Simulation summary

Zr₂VN₃ (P3̄m1, #164); DFT-PBEsol (remark: doubtful); formation energy: -1.6 eV/atom
(110) CuAu-type PtNi surface, 7.6 Å film; SevenNet-0 (machine-learned potential); surface energy: 2.1 J/m2
(100) HfSnO₄ surface (Cmmm, #65), 13.7 Å film; MACE-MPA-0 (machine-learned potential); surface energy: 0.9 J/m2
HfZrSe₃Te (Pm, #6), In_Zr defect, 1 in 4; r2SCAN+D3(BJ) (remark: doubtful); density of states within about 0.4 eV of the Fermi level: 0.169 states/eV per atom
(110) zinc-blende aluminum monophosphide surface, 17.4 Å film; PBEsol+D3; calculated band gap: 1.1 eV; vs experimental value: bulk AlP (cubic, F-43m): band gap = 2.4 eV (298 K)
(112̄0) CdZnSSe surface (P3m1, #156), 4.1 Å film; DFT-PBEsol; calculated band gap: 2.5 eV; vs experimental value: Cd0.5Zn0.5S0.5Se0.5 (wurtzite, P63mc): band gap = 2.45 eV (film, 300 K, optical transmission)
(001) α-elemental iron surface, 10.1 Å film; DFT-PBEsol; calculated band gap: 0.0 eV; vs experimental value: bulk Fe (Im-3m): band gap = 0 eV (a metal, no gap)
WSSe (P3m1, #156), neutral Se_S defect (site 3 of 4), 36-atom cell; DFT (LDA); calculated widest gap near the Fermi level: 0.664 eV; calculated gap between filled and empty levels: 0.664 eV; vs experimental value: WSSe (P3m1): optical gap = 1.89 eV (film, 1 layer, 4 K, reflectance contrast and photoluminescence)
(110) B2 muriate of potash surface, 15.9 Å film; r2SCAN+D4; ionization energy: 5.8 eV; vs experimental value: KCl (phase not stated): ionisation energy = 8.6 eV (valence band below vacuum level, electron absorption)
Au₂Ag (P3̄m1, #164); DFT-PBE; density of states within about 0.2 eV of the Fermi level: 0.270 states/eV per atom; mean Fermi velocity: 12.89 10⁵ m/s
Ti3NbC2 (Imm2), Ta substituting for Ti (site 2 of 3), 8.33% Ta; DFT-PBEsol; density of states within about 0.4 eV of the Fermi level: 0.632 states/eV per atom
Bi₂Sb₂Se₃Te₃ (Cm, #8); PET-MAD-S 1.6+D3(BJ) (machine-learned potential); volume: 31 Å³/atom